DFT results

triclinic IAtCl$_{2}$ (P$\bar{1}$); PET-MAD-S 1.6+D3(BJ) (machine-learned potential); V/N 34.8 Å3/atom
cubic CdAg (Pm$\bar{3}$m), under biaxial strain of +0.75% in the (001) plane; PET-OMat-S (machine-learned potential); V/N 19.5 Å3/atom; vs expt.: unstrained CdAg (Pm-3m): volume 18.46 Å³/atom (diffraction)
orthorhombic CO$_{2}$ (Pbcn), pressure: 2 GPa; r2SCAN+D3(BJ); V/N 12.3 Å3/atom; vs expt.: CO2 (Pa-3) at ambient pressure: volume 14.82 Å³/atom (150 K, diffraction)
orthorhombic Cu$_{2}$ZnO$_{3}$ (Cmmm); DFT (PBEsol); V/N 10.2 Å3/atom